DFT results

rMS-RPBEl gives tetragonal AgHf4Pt in P4/mmm, tetragonal a heat of formation of -0.47 eV/atom.
DFT-PBEsol predicts that MnNi3Ga2 in P-3m1 has a bulk elastic modulus of 177 GPa.
WC predicts that Li2Ba2ZrS5 in C2/m (+1% biaxial strain in the (001) plane) has a cell volume per atom of 23.1 Å3/atom.
rev-vdW-DF2 gives monoclinic Al4As2InSb3 in Cm, monoclinic an electron band mass of 0.07 m0.
In the lab, unstrained AgAlSe2 (I-42d) shows a band gap of 2.55 eV. DFT-HSE06 gives tetragonal silver aluminium diselenide in P-4m2, tetragonal (under biaxial strain of -1.5% in the (001) plane) a calculated energy gap of 1.90 eV.
DFT-PBEsol gives hexagonal SbSr in P6_3/mmc, hexagonal (in the CaSb lattice) a mean nearest-neighbour (NN) spacing of 3.153 angstrom and an average of the 6 shortest interatomic distances from the Sr site of 3.195 angstrom.
DFT-r2SCAN predicts that trigonal Na2SSnTe2 in P3m1, trigonal (in the Ag2SnSTe2 lattice) has a mean nearest-neighbour (NN) spacing of 2.841 angstrom and an average of the 6 shortest interatomic distances from the Na site of 2.943 angstrom.
PBE0 gives monoclinic AuPS2 in Pm, monoclinic a calculated energy gap of 2.12 eV.
LAK predicts that Pd3CuGa2 in P4/mmm has a heat of formation of -0.42 eV/atom.
PET-OMat-S (machine-learned potential) predicts that monoclinic ordered ZnSe0.5S0.5 in Cm, monoclinic has an energy of mixing ΔE_mix (reference states: ZnS and ZnSe, both in space group P63mc) of 5.815 meV/atom.
r²SCAN+rVV10 gives trigonal MoSe3TeZr in P3m1, trigonal (2 GPa) a ΔV/V of -4.737 %.
MACE-MPA-0 (machine-learned potential) gives LiScPb2O6 in R3 (+1.6% uniaxial strain along [11-20]) an E_strain of 1.407 meV/atom and a uniaxial stress (tension positive) of 2.167 GPa.